Simulation summary

With r2SCAN+rVV10, we obtain for K<sub>2</sub>NaSbSeS<sub>3</sub> in Pnma an atomic volume of 28.9 Å^3/atom. With r2SCAN+D4, we obtain for Pt2SbTe2 in P63/mmc an atomic volume of 23.3 Å^3/atom. With r2SCAN+U+rVV10, we obtain for CuNi3O4 in I4/mcm an atomic volume of 9.2 Å^3/atom. With r2SCAN+rVV10, we obtain for antimony(V) sulfide in Ama2 an atomic volume of 26.6 Å^3/atom. With r2SCAN, we obtain for ZnSnO<sub>2</sub> in C2/m an atomic volume of 15.3 Å^3/atom. Calculations on silicon telluride in P1 with HSE06 yield an atomic volume of 37.8 Å^3/atom. Calculations on CdAlGe<sub>3</sub>Si<sub>3</sub>AsS in Cm with r2SCAN yield an atomic volume of 22.3 Å^3/atom. With r2SCAN+rVV10, we obtain for ZnInSbTe in Cc an atomic volume of 31.4 Å^3/atom. With r2SCAN, we obtain for KFe<sub>6</sub>GeTe<sub>2</sub>Se<sub>6</sub> in Imm2 an atomic volume of 24.6 Å^3/atom. Calculations on MgHgSi<sub>2</sub>As<sub>4</sub> in I-4 with r2SCAN yield an atomic volume of 23.7 Å^3/atom. Calculations on HgW<sub>2</sub>Se<sub>4</sub> in P-3m1 with r2SCAN+rVV10 yield an atomic volume of 21.7 Å^3/atom. With vdW-DF3-opt2, we obtain for YTe<sub>3</sub>Se in P4/nmm an atomic volume of 30.1 Å^3/atom. Calculations on SrCaPb2O6 in R3 with HSE06 yield an atomic volume of 15.0 Å^3/atom. With HSE06, we obtain for LaScP2O2N4 in C2/c an atomic volume of 11.7 Å^3/atom. With HSEsol, we obtain for Nb<sub>8</sub>Mo<sub>6</sub>O<sub>7</sub> in P4/mmm an atomic volume of 13.1 Å^3/atom. Calculations on TlW<sub>2</sub>SbO<sub>8</sub> in P-1 with r2SCAN yield an atomic volume of 15.7 Å^3/atom. Calculations on GaSb3O6 in P21/c with r2SCAN+rVV10 yield an atomic volume of 15.3 Å^3/atom. With r2SCAN, we obtain for TiNb<sub>2</sub>Al in P4<sub>2</sub>/mmc an atomic volume of 17.2 Å^3/atom. With r2SCAN, we obtain for LiCaN in Pnma an atomic volume of 14.1 Å^3/atom. With r2SCAN, we obtain for CaNb2O6 in Pbcn an atomic volume of 12.6 Å^3/atom. In the lab, it shows a volume of 12.41 Å³/atom (diffraction). Calculations on KYHf<sub>3</sub>CN<sub>4</sub> in R-3m with r2SCAN yield an atomic volume of 13.8 Å^3/atom. Calculations on VTc<sub>6</sub>Ge in P-6m2 with r2SCAN yield an atomic volume of 14.1 Å^3/atom. Calculations on Si<sub>3</sub>As<sub>4</sub>O<sub>12</sub> in C2 with r2SCAN+rVV10 yield an atomic volume of 14.4 Å^3/atom. With optB86b-vdW, we obtain for LaMgSb<sub>2</sub> in Pbcm an atomic volume of 28.1 Å^3/atom.